optB88-vdW predicts that AuPt2 (C2/c) (remark: doubtful: it includes the strain energy of another functional's geometry) has a formation energy per atom of 0.1 eV per atom.
r2SCAN+D3(BJ) predicts that ordered GaTe0.5Se0.5 (P-6m2) has a formation energy per atom of -0.5 eV per atom.
TPSS gives Al5Ga3Sb2As6 (Cm) (remark: doubtful: it includes the strain energy of another functional's geometry) a formation energy per atom of -0.3 eV per atom.
PBEsol+D3(BJ) gives Sr6SiGeO2 (Imm2) a formation energy per atom of -1.7 eV per atom.
optB86b-vdW predicts that ordered Sc0.8Al0.2N (C2/m) (remark: doubtful: it includes the strain energy of another functional's geometry) has a formation energy per atom of -2.0 eV per atom.
PET-MAD-S 1.6 (machine-learned potential) gives AlSc2YN4 (R3m) a formation energy per atom of -1.9 eV per atom.
DFT-r2SCAN gives GeSn2Si3N8 (Pm) a formation energy per atom of -0.5 eV per atom.
DFT-PBE gives LiGeSiN3 (Cm) a formation energy per atom of -0.7 eV per atom.
DFT-PBEsol gives Ti2ZrHfN2 (Cmmm) a formation energy per atom of -1.4 eV per atom.
DFT-PBE predicts that ordered Hf0.5Ti0.5O2 (Pmn21) (remark: doubtful: it includes the strain energy of another functional's geometry) has a formation energy per atom of -3.2 eV per atom. In experiments on HfTiO4 (orthorhombic alpha-PbO2 type, disordered, Pbcn), the formation enthalpy is -2034 kJ/mol (powder, 298 K, oxide-melt solution calorimetry with tabulated oxide enthalpies).
PBE+D3(BJ) gives ordered Hf0.75Zr0.25Se2 (P2/m) a formation energy per atom of -1.3 eV per atom.
MACE-MPA-0+D3(BJ) (machine-learned potential) predicts that ordered WSe1.5S0.5 (Cm) has a formation energy per atom of -0.7 eV per atom.
SevenNet-0 (machine-learned potential) predicts that CsCl-type FeCo has a formation energy per atom of -0.1 eV per atom.
WC gives TaS4 (P4/mcc) a formation energy per atom of -0.7 eV per atom.
DFT-PBE gives HfSnZrTiS8 (P2/m) (remark: doubtful: it includes the strain energy of another functional's geometry) a formation energy per atom of -1.2 eV per atom.
DFT-r2SCAN predicts that LaOs2Si2 (I4/mmm) has a formation energy per atom of -0.8 eV per atom.
PET-OMat-S (machine-learned potential) gives GaInS3 (Cm) a formation energy per atom of -0.6 eV per atom.
DFT-PBEsol predicts that AuGaAl (R-3m) has a formation energy per atom of -0.4 eV per atom.
DFT-PBE gives TiRuO4 (I41md) (remark: doubtful: it includes the strain energy of another functional's geometry) a formation energy per atom of -2.0 eV per atom.
PET-OMat-S (machine-learned potential) gives CuCo (C2/m) a formation energy per atom of 0.2 eV per atom.
DFT-r2SCAN predicts that TiBr3Cl (C2) (remark: doubtful: it includes the strain energy of another functional's geometry) has a formation energy per atom of -1.6 eV per atom.
r2SCAN+D3(BJ)-ATM predicts that a nanosheet of SnTiS2Se2 (Pm) (1-layer) has a formation energy per atom of -0.8 eV per atom.
DFT-PBEsol gives MgCl2 (Pna21) a formation energy per atom of -1.8 eV per atom. Measurements on MgCl2 (hexagonal, R-3m) find a formation enthalpy of -641.3 kJ/mol (298 K).
DFT-PBEsol gives Ga2AlLi3O6 (C2/m) a formation energy per atom of -2.2 eV per atom.
DFT-PBEsol predicts that Cu4Ag2RhCo (P4/nmm) has a formation energy per atom of 0.2 eV per atom.
DFT-PBE gives Sn6AuCuZr10 (P-31m) a formation energy per atom of -0.6 eV per atom.
PET-OMat-S (machine-learned potential) predicts that LaRh2As2 (P4/nmm) has a formation energy per atom of -1.0 eV per atom.
PBE+D3(BJ) gives a sheet of BiBr3 (C2/m) (1 layer) a formation energy per atom of -0.9 eV per atom.
DFT-r2SCAN predicts that Ta2V2CN3 (Fmm2) has a formation energy per atom of -1.0 eV per atom.
DFT-PBE gives ordered PbSi1.25Ge0.75 (P3m1) a formation energy per atom of 0.3 eV per atom.
revPBE+D3 gives CdZnSeS (Pm) (remark: doubtful: it includes the strain energy of another functional's geometry) a formation energy per atom of -0.7 eV per atom.
DFT-PBE gives GeSi2N4 (P21/m) a formation energy per atom of -0.7 eV per atom.